Within PBEsol, In3Se (space group Imm2) (remark: doubtful: it relaxed to a cell whose proportions differ from the given one's by over 8%) is found to have a volume per atom of 25.9 Å³/atom.
Bi2Te3 (space group R-3m) (at 2 GPa) was studied in PET-OMAD-S (machine-learned potential), where its volume per atom equals 30.8 Å³/atom. In experiments on Bi2Te3 (R-3m) at ambient pressure, the volume is 33.95 Å³/atom (diffraction).
Al3Hf2Ti2 (space group P6/mmm) (+3% uniaxial strain along [1-100]) was studied in SCAN+rVV10, where its volume per atom equals 17.6 Å³/atom.
Within PBEsol, Ni3PdPt4Pb4 (space group I4mm) (+3% biaxial strain in the (100) plane) is found to have a volume per atom of 17.5 Å³/atom.
Within PBEsol, Mg2ScTa2 (space group I4/mmm) is found to have a volume per atom of 19.6 Å³/atom.
Within LDA, Cs2F2I4Ti (space group C2/m) is found to have a volume per atom of 33.9 Å³/atom.
Ir7Ni2Rh (space group P3m1) was studied in r2SCAN, where its volume per atom equals 13.6 Å³/atom.
AsU (space group P6_3/mmc) was studied in MACE-MPA-0 (machine-learned potential), where its volume per atom equals 30.4 Å³/atom. Experiment gives AsU (Fm-3m) a volume of 23.96 Å³/atom (diffraction).